DFT results

| Compound | Space group | Case | Functional | Remark | Result | measured |
|---|---|---|---|---|---|---|
| SnCGeSi5 | Pmm2, No. 25 | applied [001]–[010] shear of +6.75% | r²SCAN | - | N(E) within ~0.2 eV of EF 0.068 states/eV per atom; E_strained − E_unstrained 20.32 meV per atom; shear stress 5.018 GPa | - |
| IrNi5 | Cmmm | - | BEEF-vdW | - | N(E) within ~0.2 eV of EF 1.556 states/eV per atom; near-EF spin polarization -48.29 %; highest spin moment of any atom 0.681 μB | - |
| IrTaSi2 | Pmc21, No. 26 | - | HSE | - | N(E) within ~0.2 eV of EF 0.172 states/eV per atom | - |
| alpha-tin monoxide | P4/nmm, No. 129 | -2% axial strain in the [110] direction | HSE06+D3(BJ) | - | N(E) within ~0.2 eV of EF 0.041 states/eV per atom; E_strained − E_unstrained 4.252 meV per atom; longitudinal stress in uniaxial tension (+) or compression (−) -4.211 GPa | - |
| Ni2VSi2 | I4/mmm, No. 139 | - | BLYP | - | N(E) within ~0.2 eV of EF 0.531 states/eV per atom; near-EF spin polarization -43.22 %; highest spin moment of any atom 0.947 μB | - |
| In3MgBa2 | Cm, No. 8 | under 1.5 GPa pressure | HSE | - | N(E) within ~0.2 eV of EF 0.412 states/eV per atom | - |
| Ag4Nb | I4/m, No. 87 | cell parameters taken from NbPd4 | optB86b-vdW | - | N(E) within ~0.2 eV of EF 0.988 states/eV per atom | - |
| Cu3YP2 | P-3m1, No. 164 | - | WC | - | N(E) within ~0.2 eV of EF 0.087 states/eV per atom | - |
| Al3FeMn2 | P4/mmm, No. 123 | applied [001]–[110] shear of +2.25% | PBEsol+SOC | - | N(E) within ~0.2 eV of EF 0.756 states/eV per atom; highest spin moment of any atom 2.030 μB; maximum absolute site-resolved orbital moment m_orb 0.031 μB | - |
| Hf3Si2 | P4/mbm, No. 127 | - | r²SCAN | - | N(E) within ~0.2 eV of EF 0.631 states/eV per atom | - |
| InLa3Cd2 | P4/mmm, No. 123 | - | BEEF-vdW | doubtful: the average over energy may be far from the value at the Fermi level itself, and can even change the other way | N(E) within ~0.2 eV of EF 1.339 states/eV per atom | - |
| PtTiS2Se2 | P-3m1, No. 164 | under 6 GPa pressure | rev-vdW-DF2 | - | N(E) within ~0.2 eV of EF 0.240 states/eV per atom | - |
| MnZr2Ta | Immm, No. 71 | cell parameters taken from TaNb2Mn | r²SCAN | - | N(E) within ~0.2 eV of EF 0.843 states/eV per atom; avg. Fermi velocity vF 3.933 10⁵ m/s | - |
| GaTi2Ge3 | Amm2, No. 38 | (001) biaxial strain, ε = +1.6% | r²SCAN | - | N(E) within ~0.2 eV of EF 0.322 states/eV per atom; E_strained − E_unstrained 7.327 meV per atom; direction-averaged in-plane stress σip (positive for tension) 4.414 GPa | - |
| ZnIrSc2 | Fm-3m, No. 225 | - | vdW-DF-cx | - | N(E) within ~0.2 eV of EF 0.560 states/eV per atom; avg. Fermi velocity vF 5.113 10⁵ m/s | - |
| fct iron platinum | - | under 3 GPa pressure | HSE | - | N(E) within ~0.2 eV of EF 0.408 states/eV per atom; near-EF spin polarization -47.87 %; highest spin moment of any atom 3.482 μB | FePt (P4/mmm): ordered moment 2.8 μB (for Fe, by neutron diffraction, on a bulk sample) |
| InTeS | Cmcm, No. 63 | under 3 GPa pressure | r²SCAN | - | N(E) within ~0.2 eV of EF 0.194 states/eV per atom | - |
| RuAl3 | Pmmn | on the lattice of AgAl3 | OFR2 | - | N(E) within ~0.2 eV of EF 0.629 states/eV per atom | - |
| CuSbTe | Pmn21 | - | r²SCAN | - | N(E) within ~0.2 eV of EF 0.363 states/eV per atom; direction-averaged Drude plasma frequency 4.045 eV; bulk resistivity × MFP, directional mean 20.30 10⁻¹⁶ Ω m² | - |
| SnSi3Ge4 | R3m, No. 160 | - | DFT-LDA | - | N(E) within ~0.2 eV of EF 0.048 states/eV per atom | - |
| Cu2LaGeSi | I4mm, No. 107 | - | vdW-DF3-opt2 | - | N(E) within ~0.2 eV of EF 0.283 states/eV per atom | - |
| ScBa2O3 | Immm, No. 71 | -0.75% axial strain in the [001] direction | rev-vdW-DF2 | - | N(E) within ~0.2 eV of EF 0.129 states/eV per atom; E_strained − E_unstrained 0.448 meV per atom; longitudinal stress in uniaxial tension (+) or compression (−) -1.054 GPa | - |
| PdZr3 | Pm-3n, No. 223 | - | DFT-LDA | - | N(E) within ~0.2 eV of EF 1.265 states/eV per atom | - |
| NbTaTi2Ge2 | P-4m2, No. 115 | - | HSE | - | N(E) within ~0.2 eV of EF 0.424 states/eV per atom | - |
| TiMoWC3 | P-6, No. 174 | - | HSE | - | N(E) within ~0.2 eV of EF 0.541 states/eV per atom | - |
| B2 HfCo | - | - | HSE | not the ground state | N(E) within ~0.2 eV of EF 0.262 states/eV per atom; near-EF spin polarization 65.81 %; highest spin moment of any atom 1.696 μB | - |
| GaMg | P-6m2, No. 187 | - | GGA-PBEsol | - | N(E) within ~0.2 eV of EF 0.370 states/eV per atom; avg. Fermi velocity vF 12.26 10⁵ m/s; direction-averaged Drude plasma frequency 9.569 eV; Drude plasma frequency for light polarized in the basal plane 9.882 eV; c-axis Drude plasma frequency 8.910 eV; bulk resistivity × MFP, directional mean 7.446 10⁻¹⁶ Ω m² | - |
| ZrHfSi2 | Amm2, No. 38 | - | DFT-LDA | - | N(E) within ~0.2 eV of EF 0.248 states/eV per atom; avg. Fermi velocity vF 5.127 10⁵ m/s | - |
| InNiRhMg | F-43m, No. 216 | - | r2SCAN+rVV10 | - | N(E) within ~0.2 eV of EF 0.533 states/eV per atom; avg. Fermi velocity vF 4.590 10⁵ m/s | - |
| Ni2ZrSi2 | I4/mmm, No. 139 | - | BLYP | - | N(E) within ~0.2 eV of EF 0.601 states/eV per atom | - |
| YGa3Al2 | P-3m1 | - | r²SCAN | - | N(E) within ~0.2 eV of EF 0.196 states/eV per atom; direction-averaged Drude plasma frequency 4.907 eV; Drude plasma frequency for light polarized in the basal plane 5.405 eV; c-axis Drude plasma frequency 3.716 eV; bulk resistivity × MFP, directional mean 21.94 10⁻¹⁶ Ω m²; product of resistivity and electron mean free path in the ab plane 19.02 10⁻¹⁶ Ω m² | - |
| GaPdNb6 | Pm-3, No. 200 | - | HSE03 | - | N(E) within ~0.2 eV of EF 1.368 states/eV per atom | - |